r2SCAN gives potassium silver titanium sulfide (K2Ag2TiS4) (space group C222, orthorhombic) a length of lattice vector a of 5.943 Å, a length of lattice vector b of 12.99 Å, a cell parameter along the c axis of 5.910 Å, a ρ of 3.422 g/cc and a mean NN distance of 2.582 Å.
r2SCAN predicts that TaRu3 (space group P63/mmc) has a length of lattice vector a of 5.555 Å, a cell parameter along the c axis of 4.349 Å, a ρ of 13.84 g/cc and a mean NN distance of 2.701 Å.
r2SCAN predicts that La3YIn4S12 (space group Pm) has a length of lattice vector a of 6.616 Å, a length of lattice vector b of 9.631 Å, a cell parameter along the c axis of 7.288 Å, a ρ of 4.827 g/cc, a mean NN distance of 2.637 Å and a lattice parameter β (conventional cell) of 90.33 deg.
PBEsol predicts that barium manganese antimonide (BaMn2Sb2) (space group Fmmm, orthorhombic) has a length of lattice vector a of 6.300 Å, a cell parameter along the c axis of 12.63 Å, a ρ of 6.501 g/cc, a mean NN distance of 2.845 Å and a mean interatomic distance between manganese and its 4 nearest neighbouring atoms of 2.661 Å.
r2SCAN gives magnesium cadmium zinc sulfide (Mg2CdZn3S6) (space group P3m1, trigonal) a length of lattice vector a of 3.924 Å, a cell parameter along the c axis of 19.37 Å, a ρ of 3.532 g/cc and a mean NN distance of 2.384 Å.
r2SCAN predicts that Ca2MgTe2S (space group Immm) has a length of lattice vector a of 4.176 Å, a length of lattice vector b of 6.229 Å, a cell parameter along the c axis of 12.76 Å, a ρ of 3.919 g/cc, a mean NN distance of 2.864 Å and a mean interatomic distance between sulfur and its 6 nearest neighbouring atoms of 2.919 Å.
r2SCAN+D3(BJ) gives H3BOF4 (space group P-1, triclinic) (at 4.5 GPa) a length of lattice vector a of 4.095 Å, a cell parameter along the c axis of 5.975 Å, a ρ of 2.560 g/cc, a mean NN distance of 1.214 Å and a shortest F–neighbor distance in the first coordination shell of 1.367 Å. Measurements on H3BOF4 (P-1) find a = 4.758, b = 6.047, c = 6.352 Å (on the paper's own axes).
r2SCAN gives Sc4AsSbBi2 (space group P2/m) a length of lattice vector a of 7.149 Å, a length of lattice vector b of 4.114 Å, a cell parameter along the c axis of 7.191 Å, a ρ of 6.606 g/cc, a mean NN distance of 2.866 Å and a lattice parameter β (conventional cell) of 109.2 deg.